- zinc-blende AlAs (F4̄3m, #216): PET-MAD-S 1.6+D3(BJ) (machine-learned potential) V/N 22.6 Å3/atom [lab value: volume = 22.67 Å³/atom (diffraction)]
- hcp Fe(101̄1) surface (P6₃/mmc, #194), t_film = 9.3 Å: PBE (remark: doubtful) surface energy σ 3.29 J m⁻² [lab value: Fe (δ, Im-3m): mean surface energy = 1.91 J/m² (at melting point, in argon, zero creep)]